Calculated properties

Hf2SSeTe2 [Cm], neutral Se-on-Te antisite (site 2 of 2), 36-atom cell; PBE+D3(BJ); density of states within about 0.4 eV of the Fermi level: 0.176 states/eV per atom
Pb1 Zn1 [Pm-3m, cubic], Cd replacing Zn (Cd_Zn), 1 out of 16; PBE; density of states within about 0.4 eV of the Fermi level: 0.472 states/eV per atom
O4 Ti1 W1 [Pmn2_1, orthorhombic]; PBEsol; density of states within about 0.4 eV of the Fermi level: 0.429 states/eV per atom; shear modulus (Hill average): 114.9 GPa; Young's modulus (Hill average): 298.1 GPa; Poisson's ratio (Hill average): 0.297; longitudinal speed of sound in a polycrystal: 7.234 km/s; transverse speed of sound in a polycrystal: 3.886 km/s
Cr3 Ga2 Nb3 [R32, rhombohedral]; SCAN (remark: doubtful); density of states within about 0.4 eV of the Fermi level: 0.950 states/eV per atom
Au1 In2 Sn2 [C222, orthorhombic], As replacing In (As_In) (site 2 of 2), 25% As substitution; LDA; density of states within about 0.4 eV of the Fermi level: 0.420 states/eV per atom
vanadium disilicide (VSi2) [P3_112, trigonal]; LDA; density of states within about 0.4 eV of the Fermi level: 0.467 states/eV per atom
Ag1 Ga4 [Ccce, orthorhombic]; LDA; density of states within about 0.4 eV of the Fermi level: 0.349 states/eV per atom
Ge1 Ni8 Si3 [Pm, monoclinic], Zn replacing Ni (Zn_Ni) (site 5 of 8), 1 out of 16; rev-vdW-DF2; density of states within about 0.4 eV of the Fermi level: 0.422 states/eV per atom
Au1 Ru7 [C2/c, monoclinic], intermediate pair configuration; PBEsol; density of states within about 0.4 eV of the Fermi level: 0.964 states/eV per atom; interaction energy of the pair (negative for attraction): -0.136 eV
V2Si3C5 [P3m1], neutral Si vacancy (site 2 of 3), 40-atom cell; PBE; density of states within about 0.4 eV of the Fermi level: 0.437 states/eV per atom
C1 Ge3 [P2/m, monoclinic], neutral C vacancy (V_C), calculated in a cell of 32 atoms; GFN1-xTB (tight binding); density of states within about 0.4 eV of the Fermi level: 0.204 states/eV per atom
La6 Mg1 Pb1 [P1, triclinic]; r2SCAN; density of states within about 0.4 eV of the Fermi level: 1.184 states/eV per atom
Nb2 S5 Se3 W2 [P3m1, trigonal], neutral S-on-Se antisite (S_Se) (site 2 of 3), calculated in a cell of 48 atoms; LDA; density of states within about 0.4 eV of the Fermi level: 0.371 states/eV per atom
AgCu2Sn [P21/m], Fe substituting for Cu (next to 2 Ag, 6 Cu and 4 Sn), 12.5% Fe; LDA; density of states within about 0.4 eV of the Fermi level: 0.412 states/eV per atom; spin polarisation near the Fermi level: -30.78 %; net spin moment of the cell: 2.163 μB; largest spin moment on one atom: 1.999 μB
Pt1 Se4 Zr1 [P-3m1, trigonal], Sb replacing Pt (Sb_Pt), 1 out of 4; LDA (remark: doubtful); density of states within about 0.4 eV of the Fermi level: 0.235 states/eV per atom
Li4Mg3Cd [R-3m], neutral Mg vacancy (8-fold site), 32-atom cell; r2SCAN; density of states within about 0.4 eV of the Fermi level: 0.329 states/eV per atom
fcc lanthanum [Fm-3m, cubic], substitutional Cd atom (Cd_La), 1 out of 27; r2SCAN; density of states within about 0.4 eV of the Fermi level: 1.570 states/eV per atom
Fe1 Ni1 Pt1 [Cm, monoclinic]; r2SCAN; density of states within about 0.4 eV of the Fermi level: 0.757 states/eV per atom; spin polarisation near the Fermi level: -61.17 %; largest spin moment on one atom: 3.236 μB
C3 Mo2 W1 [P-6m2, hexagonal], neutral W vacancy (V_W), calculated in a cell of 24 atoms; optB88-vdW; density of states within about 0.4 eV of the Fermi level: 0.310 states/eV per atom
C3 Hf2 N3 Zr4 [C2/m, monoclinic]; PBE; density of states within about 0.4 eV of the Fermi level: 0.250 states/eV per atom
Fe1 Sb1 Ti1 [F-43m, cubic], Zr replacing Ti (Zr_Ti), 1 out of 8; PBE; density of states within about 0.4 eV of the Fermi level: 0.853 states/eV per atom; spin polarisation near the Fermi level: -64.18 %; net spin moment of the cell: 7.419 μB; largest spin moment on one atom: 1.417 μB
Ge2 Pd2 Sr1 [I4/mmm, tetragonal]; LAK; density of states within about 0.4 eV of the Fermi level: 0.515 states/eV per atom
B3 Re7 [P6_3mc, hexagonal], S replacing B (S_B), 8.33% S substitution; rev-vdW-DF2; density of states within about 0.4 eV of the Fermi level: 0.543 states/eV per atom
N3 Ti2 Zr1 [P-3m1, trigonal], Ta replacing Zr (Ta_Zr), 1 out of 4; PBEsol; density of states within about 0.4 eV of the Fermi level: 0.378 states/eV per atom
Hf3 N4 Nb1 [Pm-3m, cubic], Zr replacing Hf (Zr_Hf), 16.7% Zr substitution; PBE; density of states within about 0.4 eV of the Fermi level: 0.389 states/eV per atom
WMoN2 [P63/mmc], neutral W vacancy, under +0.75% of biaxial strain in the (0001) plane (on the ordered crystal's own axes), 32-atom cell; AM05; density of states within about 0.4 eV of the Fermi level: 0.394 states/eV per atom
BaSrTa2O6 [P4/mmm], neutral O vacancy (site 3 of 3), 30-atom cell; r2SCAN; density of states within about 0.4 eV of the Fermi level: 0.243 states/eV per atom
ZrTiSi4 [Amm2], neutral Si vacancy (site 2 of 4), 30-atom cell; LDA; density of states within about 0.4 eV of the Fermi level: 0.298 states/eV per atom
Ge1 Ni3 Pt1 Si1 [P3m1, trigonal]; PBE; density of states within about 0.4 eV of the Fermi level: 0.470 states/eV per atom
Al1 Co3 Fe2 [P-3m1, trigonal]; LDA; density of states within about 0.4 eV of the Fermi level: 0.487 states/eV per atom; spin polarisation near the Fermi level: -21.19 %; largest spin moment on one atom: 2.899 μB
4H-silver, substitutional Pd atom (Pd_Ag) (site 1 of 2), 1 out of 36; LDA (remark: doubtful); density of states within about 0.4 eV of the Fermi level: 0.289 states/eV per atom
rock-salt hafnium carbide [Fm-3m, cubic]; LDA; density of states within about 0.4 eV of the Fermi level: 0.149 states/eV per atom; shear modulus (Hill average): 196.4 GPa; Young's modulus (Hill average): 473.5 GPa; elastic constant C11: 576.1 GPa; elastic constant C12: 114.0 GPa; elastic constant C44: 176.1 GPa; vs measured: shear modulus = 179 GPa (ceramic, 298 K, self-bonded sintered compact), Young's modulus = 480 GPa (ceramic), C11 = 500 GPa, C12 = 114 GPa (B1 NaCl, 298 K), C44 = 180 GPa